Q: What does SevenNet-l3i5 (machine-learned potential) give for CsK3Au2Bi2 (space group Pm, No. 6) (remark: doubtful: it relaxed to a cell whose proportions differ from the given one's by over 8%)?
A: The bulk modulus K is 12 GPa.

Task: estimate the PBEsol+D3 result for Ca4BiTe2Br (space group I4/mmm, No. 139).
Answer: bulk modulus K 41 GPa

Task: estimate the GGA-PBEsol result for LaHfBiO6 (space group P312, No. 149).
Answer: bulk modulus K 124 GPa

Task: estimate the HSE result for TiIrGa5 (space group P4/mmm, No. 123).
Answer: bulk modulus K 123 GPa

Task: estimate the SevenNet-0 (machine-learned potential) result for Ta6PtSn (space group Pm-3, No. 200).
Answer: bulk modulus K 205 GPa

Q: What does PET-MAD-S 1.6 (machine-learned potential) give for Zr2MoAu (space group P4/mmm, No. 123)?
A: The bulk modulus K is 119 GPa.

Q: What does N12 give for AuAlS2 (space group P2/c, No. 13)?
A: The bulk modulus K is 86 GPa.

Task: estimate the PET-OMat-S (machine-learned potential) result for TiTaCu (space group P4/nmm, No. 129).
Answer: bulk modulus K 140 GPa

Q: What does HSE give for GeB2ZrS3O3 (space group P1, No. 1)?
A: The bulk modulus K is 45 GPa.

Q: What does PET-OMat-S (machine-learned potential) give for YScN2 (space group P3m1, No. 156)?
A: The bulk modulus K is 171 GPa.

Q: What does GGA-PBEsol give for Ti5WCu2 (space group I4/mmm, No. 139)?
A: The bulk modulus K is 147 GPa.

Task: estimate the r²SCAN result for CaLaLuZn (space group I4/mmm).
Answer: bulk modulus K 32 GPa

Task: estimate the PET-OMAD-S (machine-learned potential) result for NaAgTe (space group P4/nmm, No. 129).
Answer: bulk modulus K 30 GPa

Task: estimate the MACE-MPA-0 (machine-learned potential) result for LiLa2AuO2Se2 (space group P-4m2, No. 115).
Answer: bulk modulus K 68 GPa

Q: What does GGA-PBEsol give for BeZn4Te5 (space group R3m, No. 160)?
A: The bulk modulus K is 52 GPa.

Q: What does GGA-PBEsol give for Ta4SnC2P (space group P-6m2, No. 187)?
A: The bulk modulus K is 213 GPa.

Q: What does GGA-PBEsol give for BaCdPb (space group P6_3/mmc, No. 194)?
A: The bulk modulus K is 29 GPa.

Task: estimate the GGA-PBEsol result for MgY2HfO6 (space group R3, No. 146).
Answer: bulk modulus K 136 GPa

Task: estimate the PET-OMAD-S (machine-learned potential) result for anti-NiAs-type NbN (at p = 5 GPa).
Answer: bulk modulus K 316 GPa
In the lab, NbN (hexagonal epsilon-NbN, P63/mmc) at ambient pressure shows a bulk modulus of 373.3 GPa (ceramic, 300 K, ultrasonic interferometry).

Q: What does GGA-PBEsol give for SnSi3CGe3 (space group Amm2, No. 38)?
A: The bulk modulus K is 76 GPa.

Q: What does PET-OMAD-S (machine-learned potential) give for Sc2ZnAl (space group P4/mmm, No. 123)?
A: The bulk modulus K is 75 GPa.

Q: What does MACE-MPA-0+D3(BJ) (machine-learned potential) give for RbLiMgSe2 (space group I-4m2)?
A: The bulk modulus K is 26 GPa.

Q: What does PET-OMAD-S (machine-learned potential) give for Zr4CN3 (space group Pmmm)?
A: The bulk modulus K is 232 GPa.

Task: estimate the PET-OMat-S (machine-learned potential) result for CuZrSn (space group P6_3mc, No. 186).
Answer: bulk modulus K 102 GPa

Task: estimate the GGA-PBEsol result for Sc4ZrO4 (space group I4/m).
Answer: bulk modulus K 173 GPa

Q: What does MACE-MPA-0 (machine-learned potential) give for Ca4BiS2Br (space group I4/mmm)?
A: The bulk modulus K is 42 GPa.

Q: What does GGA-PBEsol give for Zn5S3SeTe (space group Imm2, No. 44)?
A: The bulk modulus K is 69 GPa.

Task: estimate the GAM result for Rb3HCl2 (space group P-3m1, No. 164).
Answer: bulk modulus K 15 GPa

Q: What does PET-MAD-S 1.6 (machine-learned potential) give for Sn2GeSiO8 (space group C2/m, No. 12)?
A: The bulk modulus K is 236 GPa.

Q: What does GGA-PBEsol give for ZrIr2Pd (space group P4/mmm, No. 123)?
A: The bulk modulus K is 262 GPa.

Task: estimate the PET-OMAD-S (machine-learned potential) result for AlGaS2Te (space group Cc, No. 9).
Answer: bulk modulus K 28 GPa

Task: estimate the GGA-PBEsol result for AgGaCl4 (space group I-4, No. 82).
Answer: bulk modulus K 6 GPa